We ran PBEsol+D3(BJ) on the (0 0 1) SrCaGe surface [#62] (d_slab = 13.8 Å) and found that its electron affinity is 1.33 eV.
We ran PBE on a (0 0 1)-oriented surface of periclase (magnesium oxide) (d_slab = 17.0 Å) and found that its electron affinity is 1.60 eV. When MgO (rocksalt, Fm-3m) is measured, the electron affinity is 0.85 eV (300 K).
When a two-dimensional crystal of 1T-tin diselenide (3-layer slab) is calculated with PBE0@PBE, the electron affinity is 4.83 eV. In experiments on SnSe2 (P-3m1), the electron affinity is 5.18 eV (n-type).
We ran PBE on the (11-20) Be3ZnS2Te2 surface [#160] (d_slab = 5.8 Å) and found that its electron affinity is 4.06 eV.
When a (0 0 1)-oriented surface of stolzite (lead tungstate) (d_slab = 9.2 Å) is calculated with HSE06@PBE, the electron affinity is 3.46 eV.
We ran r²SCAN+D4 on a two-dimensional crystal of Bi2Sb4Se6Te3 [#12] (2-layer slab) and found that its electron affinity is 4.65 eV.
When a two-dimensional crystal of Mg2SnBr6 is calculated with PBEsol, the electron affinity is 3.56 eV.
When a two-dimensional crystal of Sb2Te3 (antimony telluride) [#166] (3-layer slab) is calculated with HSE06, the electron affinity is 4.33 eV.
When the (11-20) surface of ferroelectric LiNbO3 [R3c] (5.2 Å film) is calculated with PBE, the electron affinity is 2.77 eV. In experiments on LiNbO3 (R3c), the electron affinity is 1.5 eV.
We ran PBE+D3 on the (11-20) Ga2PSb surface [#156] (d_slab = 6.2 Å) and found that its electron affinity is 4.60 eV.
When the (10-10) wurtzite indium phosphide surface [#186] (d_slab = 7.3 Å) is calculated with PBE, the electron affinity is 4.04 eV. In experiments on InP (F-43m), the electron affinity is 4.4 eV (300 K).
We ran PBEsol on the (110) surface of chalcopyrite Ga2PAs [I-42d] (13.7 Å film) and found that its electron affinity is 4.35 eV.
We ran PBEsol on the (1 0 0) ferroelectric sodium nitrite surface (d_slab = 5.3 Å) and found that its electron affinity is 3.03 eV.
When a two-dimensional crystal of 24H-cadmium iodide (3-layer slab) is calculated with SCAN, the electron affinity is 3.87 eV.
We ran PBEsol on the (11-20) surface of TiSiC2 [P63mc] (4.8 Å film) and found that its electron affinity is 4.15 eV.
We ran PBE+D3(BJ) on a two-dimensional crystal of Bi2SSeTe [#160] (3-layer slab) (remark: doubtful) and found that its electron affinity is 5.54 eV.
When the (1 0 0) Cs2PdI6 surface [#139] (d_slab = 18.5 Å) is calculated with PBE, the electron affinity is 5.40 eV.
When the (11-20) PbSnSSe surface [#160] (d_slab = 8.4 Å) is calculated with PBEsol, the electron affinity is 3.60 eV.
When the (11-20) surface of Hg2STe [R3m] (6.5 Å film) is calculated with PBE+D3, the electron affinity is 4.27 eV.
We ran PBE0@PBE on a two-dimensional crystal of In4TeSe2S (remark: doubtful) and found that its electron affinity is 3.87 eV.
When a sheet of α-GeSe [Pnma] (1 layer) is calculated with LDA, the electron affinity is 3.69 eV. In the lab, GeSe (Pnma) shows an electron affinity of 4.27 eV (ionisation energy less the band gap).
When the (0 0 1) α-cristobalite germanium dioxide surface [#92] (d_slab = 9.1 Å) is calculated with PW91, the electron affinity is 6.25 eV.
When the (1 0 0) Pb2SSe surface [#129] (d_slab = 8.6 Å) is calculated with r2SCAN, the electron affinity is 3.27 eV.
When a two-dimensional crystal of WSeS (tungsten sulfoselenide) is calculated with PBE (remark: doubtful), the electron affinity is 3.28 eV.